Calculated properties

Formula  Space group  experiment  Functional  Result
HfNbNi2  R-3m  -  r²SCAN  net magnetic moment 0.00 μB per atom
Ag2RhSiSe5  C2/m  -  r2SCAN+rVV10  formation energy -0.35 eV per atom
Sr5GeP2  C2/c  -  r²SCAN  net magnetic moment 0.00 μB per atom
Cr2P  Pnnm  Cr2P (Imm2): volume 12.10 Å³/atom (diffraction)  r²SCAN  volume 13.3 Å³ per atom